Computed values

Rb2CsP (#225) by PBEsol → V/N 35.8 Å^3/atom
NiPt2CoSi2 (#160), +1.5% (0001) biaxial strain, out-of-plane dimension fixed by PBEsol → frequency of the lowest Γ-point optical mode (negative values denote imaginary frequencies) 99.50 cm^-1
RhLa2C (#71) by mBEEF → density of states within about 0.2 eV of the Fermi energy 0.769 states/eV per atom, Fermi-surface average of vF 3.377 10⁵ m/s
AgAsF4 (#123) by PBEsol → electron effective mass 0.49 m_0
InHF2 (#12) by LDA → calculated band gap Eg 2.31 eV
Mg3S2Se (Immm) by PET-OMAD-S (machine-learned potential) → V/N 18.3 Å^3/atom
Os2SrO6 (#162), biaxially strained by +1% in the (0001) plane by LDA (remark: without LO-TO splitting) → ω_max(Γ) 684 cm^-1
MgPb2S3 (Immm) by AM05 (remark: doubtful: it includes the strain energy of another functional's geometry) → ΔEf -0.72 eV/atom
Al6VTi (#123) by HSE06 → V/N 15.0 Å^3/atom
MgCN2 (P63/mmc), at 4.5 GPa by rSCAN → calculated band gap Eg 4.06 eV
InCd2NaSe3S (#8) by r2SCAN → mass per unit volume 4.574 g/cm3, avg. NN distance rNN 2.570 Å, lattice constant a 8.909 Å, unit-cell parameter b 8.811 Å, cell length c 7.299 Å, angle β between the conventional lattice vectors a and c 126.8 °
MgRhZn (P-62m) by PET-MAD-S 1.6 (machine-learned potential) → Hill-averaged shear modulus GH 26.05 GPa, isotropic Young's modulus in the Voigt–Reuss–Hill (VRH) scheme 72.17 GPa, elastic constant C11 128.1 GPa, elastic constant C12 88.79 GPa, elastic constant C13 95.62 GPa, elastic constant C33 125.8 GPa
AgPb2Br5 (C2/c) by r2SCAN → lattice constant a 16.69 Å, unit-cell parameter b 7.164 Å, cell length c 8.013 Å, mass per unit volume 6.424 g/cm3, avg. NN distance rNN 2.901 Å, angle β between the conventional lattice vectors a and c 95.82 ° [experiment: a = 16.697, b = 7.053, c = 7.982 Å (crystal structure determination, on the paper's own axes)]
TiHfAl4O10 (#38) by HSE06 (remark: without LO-TO splitting) → ω_max(Γ) 885 cm^-1
ordered Zn0.25Hg0.75Te (#160) by HSE06 → ΔEf -0.35 eV/atom
lithium peroxide (#187), shear strain of +1.5% between the [0001] and [11-20] directions by LDA → calculated band gap Eg 1.54 eV [experiment: unstrained LiO (P63/mmc): optical gap 3.0 eV (powder, 295 K, UV/Vis diffuse reflectance)]
aluminium vanadate (#216), under 4.5 GPa by HSE06 → V/N 20.0 Å^3/atom
In2Pd2Co (#156) by r2SCAN → density of states within about 0.2 eV of the Fermi energy 0.503 states/eV per atom, spin polarization near the Fermi level -25.62 %, largest atomic spin magnetic moment 1.933 μB
CaSeO4 (I41/a) by r2SCAN → elastic constant C44 43.22 GPa, highest Γ-point phonon frequency of the simulation cell 862.0 cm^-1, Poisson's ratio (Voigt–Reuss–Hill average) 0.285, polycrystalline longitudinal sound velocity 6.043 km/s, vt (polycrystal) 3.312 km/s, Debye characteristic temperature from elastic data 474.3 K
hafnium silicate (#141), biaxially strained by +1% in the (100) plane by HSE06+BSE → binding energy E_bind of the lowest momentum-direct exciton 1.008 eV, energy of the lowest optically active exciton 6.450 eV, n at 589 nm including e–h interaction 2.025
Zn3Hf (#221) by LDA → density of states within about 0.2 eV of the Fermi energy 0.620 states/eV per atom, Fermi-surface average of vF 4.688 10⁵ m/s
Zr2PdN (P63/mmc) by PBEsol → density of states within about 0.2 eV of the Fermi energy 0.766 states/eV per atom, Hill-averaged shear modulus GH 62.70 GPa, isotropic Young's modulus in the Voigt–Reuss–Hill (VRH) scheme 168.2 GPa, elastic constant C11 257.2 GPa, elastic constant C12 131.5 GPa, elastic constant C13 127.0 GPa
RbScTe2 (P63/mmc) by DD-PBE0 → calculated band gap Eg 1.70 eV
Ba2Zn3 (C2/m) by PET-MAD-S 1.6 (machine-learned potential) → V/N 29.6 Å^3/atom
LuBaTe2 (#166) by r2SCAN → ρλ perpendicular to the c-axis 20.64 10⁻¹⁶ Ω m², product of resistivity and electron mean free path along the c direction 26.18 10⁻¹⁶ Ω m²
AuLaSrSTe2 (#63) by r2SCAN (remark: without LO-TO splitting) → ω_max(Γ) 235 cm^-1
Co2Mo (#227) by r2SCAN → V/N 12.3 Å^3/atom
Ga3SbN3As (#156), with the lattice vectors of Ga3AlN3As by MACE-MPA-0 (machine-learned potential) (remark: doubtful: this method may have relaxed the cell to another structure than the given one; without LO-TO splitting) → ω_max(Γ) 636 cm^-1
BiMn2 (#129) by r2SCAN (remark: not the ground state) → V/N 20.2 Å^3/atom
Ge3S2Se3Te (#156), with the lattice vectors of Hf3S2Se3Te by rVV10 → avg. NN distance rNN 2.675 Å, average nearest-neighbor distance at the 6-coordinate Ge site 2.715 Å
Ga3BAsSb2P (#6) by PET-OMAD-S (machine-learned potential) → ΔEf -0.03 eV/atom
MnV3Zr2 (#166) by HSE06 → calculated band gap Eg 0.00 eV